Calculated properties

Ca2WInO6 (Fm-3m), at the lattice parameters of Ba2WInO6; HLE17; theoretical VBM–CBM gap: 0.00 eV
Ba3CaRh2O8 (P-3m1); r2SCAN; volume: 16.5 Å³/atom
In9SnBi2 (P4/mmm), biaxial ε∥ = +0.5%, (001) plane; r2SCAN; cell parameter a: 4.611 Å; length of lattice vector c: 15.79 Å; D_calc: 7.769 g/cm3; mean nearest-neighbor separation: 3.261 Å; shortest Sn–neighbor distance in the first coordination shell: 3.260 Å; first-shell Sn bond distance (max.): 3.421 Å
tetragonal dimolybdenum boride (I4/mcm); SG4; volume: 12.0 Å³/atom; vs experiment: volume 12.15 Å³/atom (diffraction)
Sr6IrO (P-31m); SevenNet-l3i5 (machine-learned potential) (remark: without LO-TO splitting); highest phonon wavenumber at q = 0 (without LO–TO splitting): 243 cm⁻¹
ZnWO4 (Pnc2); HSE06; D_calc: 7.763 g/cm3; mean nearest-neighbor separation: 1.867 Å; vs experiment: ZnWO4 (P2/c): density 7.87 g/cm³
Cu2CdSiSe2Te2 (C2); PBEsol; theoretical VBM–CBM gap: 0.31 eV
Bi2CF2 (P-3m1); r2SCAN (remark: without LO-TO splitting); highest phonon wavenumber at q = 0 (without LO–TO splitting): 366 cm⁻¹
Pd3Mg (I4/mmm); r2SCAN; average electron speed at the Fermi level: 3.040 10⁵ m/s
Y2Fe2In (Cmmm), +1.6% biaxial strain in the (010) plane; r2SCAN; cell parameter a: 3.757 Å; lattice constant b: 13.32 Å; length of lattice vector c: 4.206 Å; D_calc: 6.380 g/cm3; mean nearest-neighbor separation: 2.568 Å; shortest Fe–neighbor distance in the first coordination shell: 2.112 Å
In5Ga2PSb6 (R3m), biaxial ε∥ = +1%, (0001) plane; r2SCAN; elastic strain energy: 1.946 meV/atom; ⟨σ∥⟩ (tension positive): 0.989 GPa
Sr5N2SeS (Cm); SevenNet-0+D3(BJ) (machine-learned potential); formation enthalpy: -1.28 eV atom⁻¹